[PBE] InPS4 [I-4, tetragonal], Si incorporated on the P sublattice (Si(P)), 1 in 5: computed max. energy gap near EF = 2.389 eV, computed ε(lowest unoccupied) − ε(highest occupied) = 0.000 eV [experimental value: undoped InPS4 (I-4): band gap 3.44 eV]
[HSE06] LiO4Br, Cl incorporated on the Br sublattice (Cl(Br)) in a sheet, 1 in 4: computed max. energy gap near EF = 5.481 eV, computed ε(lowest unoccupied) − ε(highest occupied) = 5.481 eV
[HSE06] CrFeO3 [R-3]: computed max. energy gap near EF = 2.775 eV, computed ε(lowest unoccupied) − ε(highest occupied) = 2.775 eV, maximum local spin moment = 3.934 Bohr magnetons [experimental value: CrFeO3 (alloy, R-3c): band gap 1.67 eV (diffuse reflectance at room temperature)]
[PBE0@PBE] BeCd3Zn2S6 [P3m1, trigonal]: computed max. energy gap near EF = 3.163 eV, computed ε(lowest unoccupied) − ε(highest occupied) = 3.163 eV
[HSE06] iron tribromide (FeBr3) [R-3, rhombohedral], neutral vacancy on the Fe sublattice (V(Fe)), under -2.4% of biaxial strain in the (0001) plane, 32-atom cell: computed max. energy gap near EF = 1.397 eV, computed ε(lowest unoccupied) − ε(highest occupied) = 0.537 eV
[LAK] B11SiAs2 [Cm, monoclinic], middle pair: computed max. energy gap near EF = 1.106 eV, computed ε(lowest unoccupied) − ε(highest occupied) = 0.346 eV
[revPBE] BeZnSe2 [P3m1, trigonal], Br incorporated on the Se sublattice (Br(Se)) (next to 3 Be and 1 Zn), 1 in 18: computed max. energy gap near EF = 2.112 eV, computed ε(lowest unoccupied) − ε(highest occupied) = 0.000 eV
[HSE06@PBE] Zr3Si3N8 [R3, rhombohedral], neutral vacancy on the N sublattice (V(N)) (next to 2 Si), 28-atom cell (remark: doubtful): computed max. energy gap near EF = 0.870 eV
[HSE03] LiCaN [Pnma, orthorhombic], neutral vacancy on the Ca sublattice (V(Ca)), 24-atom cell: computed max. energy gap near EF = 0.875 eV, computed ε(lowest unoccupied) − ε(highest occupied) = 0.162 eV, net magnetic moment of the simulation cell (spin only) = 2 Bohr magnetons, maximum local spin moment = 0.495 Bohr magnetons
[PBEsol] GaIn2P2As [P3m1, trigonal]: computed max. energy gap near EF = 0.513 eV, computed ε(lowest unoccupied) − ε(highest occupied) = 0.513 eV
[RPBE] Ga4P2AsSb [Amm2, orthorhombic], Ge incorporated on the As sublattice (Ge(As)), 1 in 4: computed max. energy gap near EF = 0.282 eV, computed ε(lowest unoccupied) − ε(highest occupied) = 0.000 eV
[HSE06@PBE] HfZr3O8 [Pmm2, orthorhombic], neutral vacancy on the O sublattice (V(O)) (site 1 of 6), 24-atom cell: computed max. energy gap near EF = 3.536 eV, computed ε(lowest unoccupied) − ε(highest occupied) = 1.852 eV